{"compound": "cubic OsTa3", "space_group": "Pm-3n", "system": "-0.75% uniaxial deformation along [110]", "method": "r²SCAN", "average volume per atom [Å3/atom]": 17}
{"compound": "C3H6N8", "space_group": "P-1", "system": "at 4 GPa", "method": "HSE06+D3(BJ)", "average volume per atom [Å3/atom]": 7, "lab value": "C3H6N8 (P-1) at ambient pressure: volume = 8.57 Å³/atom (150 K, diffraction)"}
{"compound": "orthorhombic Cr3B4", "space_group": "Immm", "system": "pressurized to 12 GPa", "method": "rSCAN", "calculated E_gap [eV]": 0.0, "lab value": "Cr3B4 (Immm) at ambient pressure: band gap = 0 eV (metallic, no gap)"}
{"compound": "rhombohedral InKBr3", "space_group": "R-3", "system": "in the unit cell of KInCl3", "method": "r²SCAN", "calculated lowest direct bandgap [eV]": 1.482}
{"compound": "GeSn4S2Te3", "space_group": "I4/mmm", "method": "BEEF-vdW", "remark": "doubtful: it includes the strain energy of another functional's geometry", "formation enthalpy [eV/atom]": -0.2}
{"compound": "trigonal NiCo2Nb3Si3", "space_group": "P3m1", "system": "-1% uniaxial deformation along [0001]", "method": "optB88-vdW", "electronic DOS in a window of about ±0.2 eV centered on the Fermi energy [states/eV per atom]": 0.478}
{"compound": "hexagonal PdZrGe", "space_group": "P63mc", "method": "HISS+SOC", "calculated E_gap [eV]": 0.0}
{"compound": "orthorhombic Cu4Ni3Ir", "space_group": "Cmm2", "method": "MACE-MPA-0 (machine-learned potential)", "formation enthalpy [eV/atom]": 0.1}
{"compound": "triclinic C3Se8", "space_group": "P-1", "system": "pressurized to 1 GPa", "method": "HISS+SOC", "calculated E_gap [eV]": 2.0}
{"compound": "CaRhAs", "space_group": "P42/mmc", "method": "GGA-PBEsol", "lowest zone-center optical phonon frequency (negative if imaginary) [cm⁻¹]": -110.8, "imaginary part of the refractive index at 193 nm": 1.537}
{"compound": "SiGe", "space_group": "P-4m2", "system": "+1.5% biaxial strain in the (100) plane, other dimensions held", "method": "GFN1-xTB (tight binding)", "strain energy [meV/atom]": 5.592, "direction-averaged in-plane stress σip (positive for tension) [GPa]": 2.480}
{"compound": "Pt5Ga3", "space_group": "Pbam", "method": "DFT-LDA", "electronic DOS in a window of about ±0.4 eV centered on the Fermi energy [states/eV per atom]": 0.302}